Ag1 K1 O2 Tl2 in Cm by PBEsol => mean atomic volume 22 A^3/atom
K2NiF4-type Ba2SnO4, -0.5% uniaxial strain along [001] by HSE06 => mean atomic volume 16 A^3/atom; vs experiment: unstrained Ba2SnO4 (I4/mmm): volume 16.17 Å³/atom (diffraction)
MgHgSnPbP4 in I-4 by PBEsol => mean atomic volume 26 A^3/atom
Ba1 O7 Si2 Zr1 in C2 by r²SCAN => mean atomic volume 13 A^3/atom
C1 Ni1 Y2 Zn1 in P4/mmm by r²SCAN => mean atomic volume 18 A^3/atom
Ca2Ag in I4/mcm by vdW-DF3-opt1 => mean atomic volume 29 A^3/atom
Be1 Na1 P1 in P4/nmm by r²SCAN => mean atomic volume 16 A^3/atom
AlCo2Ni in P4/mmm by r²SCAN => mean atomic volume 11 A^3/atom